Simulation summary

Formula & Symmetry & Case & measured & Method & Remark & Result \\
\hline
CoRhZnB & P21 & - & - & PET-OMat-S (machine-learned potential) & - & energy relative to the composition-weighted average of Rh$_{2}$ZnB and Co$_{2}$ZnB in their Cmcm forms 32.38 meV/atom \\
ScCu$_{4}$In$_{3}$O$_{8}$ & P2/m, no. 10 & neutral Sc on the Cu site (site 2 of 2), 32-atom cell, from the pure elements & - & HSE06 hybrid DFT & doubtful: it includes the strain energy of another functional's geometry & defect formation energy -0.98 eV \\
Al$_{2}$B$_{4}$SbAs$_{5}$ & Cm, no. 8 & - & - & r2SCAN meta-GGA & - & theoretical bandgap 0.00 eV \\
In$_{8}$PCAs$_{6}$ & Amm2, no. 38 & middle pair & - & r2SCAN meta-GGA & - & a-axis length 8.380 Å; unit cell dimension b 8.383 Å; lattice parameter c 23.93 Å; shortest C–C distance 6.026 Å \\
δ-Al$_{3}$Ni$_{2}$ & P$\bar{3}$m1, no. 164 & - & - & HSE12s & - & near-Fermi-level density of states (DOS, window half-width ≈ 0.4 eV) 0.229 states/eV per atom \\
HfZr$_{2}$SnO$_{8}$ & P$\bar{4}$2m, no. 111 & - & - & QSGW & - & theoretical bandgap 6.45 eV \\
Hf$_{3}$NbAl$_{2}$ (11$\bar{2}$0) & P$\bar{3}$m1, no. 164 & 9.5 Å film & - & PET-MAD-S 1.6 (machine-learned potential) & - & surface energy 2.03 J m⁻² \\
ErSeO$_{3}$Cl & Pnma, no. 62 & - & volume = 17.99 Å³/atom (diffraction) & SevenNet-l3i5 (machine-learned potential) & - & volume 18.9 Å^3/atom \\
MoRuCoAl$_{9}$ & R3, no. 146 & Fe-on-Co substitution, 1 in 4 & - & r2SCAN+rVV10 & - & near-Fermi-level density of states (DOS, window half-width ≈ 0.4 eV) 0.260 states/eV per atom; spin polarization near E$_{F}$ -25.98 %; total magnetic moment per cell 6.636 μ_B; largest local magnetic moment (spin contribution) 2.551 μ_B \\
Zn3Si2GeP6 & C2 & - & - & DFT (PBEsol) & doubtful & ε$_{∞}$ (isotropic average) 11.57; n$_{∞}$ (orientational average) 3.402 \\
thortveitite-type Ca2As2O7 & C2/m & S substituting for O (site 1 of 3), 1 in 21 & - & HSE06 hybrid DFT & doubtful: the cell's symmetry or starting geometry may have kept it from a lower structure & theoretical maximum bandgap in the neighbourhood of the Fermi energy 3.777 eV; theoretical E$_{gap}$ (HOMO-LUMO) 3.777 eV \\
Hf$_{3}$Pd$_{5}$ (110) & P4/mmm, no. 123 & 7.2 Å film & - & WC & doubtful & near-Fermi-level density of states (DOS, window half-width ≈ 0.2 eV) 0.578 states/eV per atom \\